When lutetium tantalate (LuTaO4) (Cmc2_1) is calculated with HSE06 hybrid DFT, the calculated band gap E_g is 5.06 eV. When Nb7Sn (I4/mmm) is calculated with HSE06 hybrid DFT, the calculated band gap E_g is 0.00 eV. When SrHfPb2O6 (P4mm) is calculated with SevenNet-l3i5 (machine-learned potential), the volume per atom is 15.5 Å3/atom. When Al8P2As4BiSb (I-42m) is calculated with PET-OMat-S (machine-learned potential), the incompressibility is 64 GPa. We ran r2SCAN meta-GGA on Sn5S4Se (I4/m) and found that its enthalpy of formation is -0.39 eV atom⁻¹. We ran r²SCAN+D3(BJ) on TaRe2S3Se3 (Cm) (remark: doubtful: it includes the strain energy of another functional's geometry) and found that its enthalpy of formation is -0.70 eV atom⁻¹. We ran r2SCAN meta-GGA on YSc2SnC (P4/mmm) and found that its elastic constant C33 is 212.4 GPa, its elastic constant C44 is 66.80 GPa, its Poisson's ratio ν_H in the Hill approximation is 0.186, its polycrystalline longitudinal sound velocity is 6.327 km s⁻¹, its transverse sound velocity v_t of the polycrystalline aggregate is 3.929 km s⁻¹ and its elastic Debye temperature θ_D is 473.8 K. When MoNi4 (R-3m) (on the lattice of MoPd4) is calculated with DFT (PBEsol), the transverse sound velocity v_t of the polycrystalline aggregate is 1.536 km s⁻¹ and the elastic Debye temperature θ_D is 207.7 K. When SrEuHg4Sn4 (P4mm) is calculated with DFT (PBEsol) (remark: doubtful), the mean density of states in a window of roughly ±0.2 eV centred on E_F is 0.394 states/eV per atom. When Ba4PbSeI2 (P2/m) (-4.5% biaxial strain in the (001) plane, other dimensions held) is calculated with DFT (PBEsol), the reflectance R at λ = 589 nm is 22.77 %, the optical constant n at 589 nm is 2.249, the k at 589 nm is 1.045, the optical constant n at 193 nm is 1.676 and the k at 193 nm is 1.569. When cuprous oxide (Cu2O) (Fm-3m) is calculated with AM05, the volume per atom is 10.9 Å3/atom. In the lab, Cu2O (Pn-3m) shows a volume of 12.97 Å³/atom (diffraction). We ran DFT (PBEsol) on V2SnO6 (C2/c) (remark: doubtful) and found that its m_e* is 1.74 m_0. We ran PBEsol+D3(BJ) on Ba2LuBiO6 (C2/m) (remark: doubtful) and found that its hole conductivity effective mass (directional harmonic mean) is 1.134 m_0. We ran DFT (PBEsol) on Ba2Cu2Cd2Te5 (P1) (P1 order with 59% unlike pairs) and found that its m_e* is 0.36 m_0. When Cs2YScS4 (P-3m1) is calculated with rSCAN, the m_e* is 0.62 m_0. When InGaP2 (P3m1) (-1.5% biaxial strain in the (0001) plane) is calculated with HSE06@PBE, the calculated direct band gap is 1.546 eV. When unstrained Ga0.5In0.5P (alloy, F-43m) is measured, the band gap is 1.9 eV (298 K, direct, disordered, lattice-matched to GaAs, spectroscopic ellipsometry).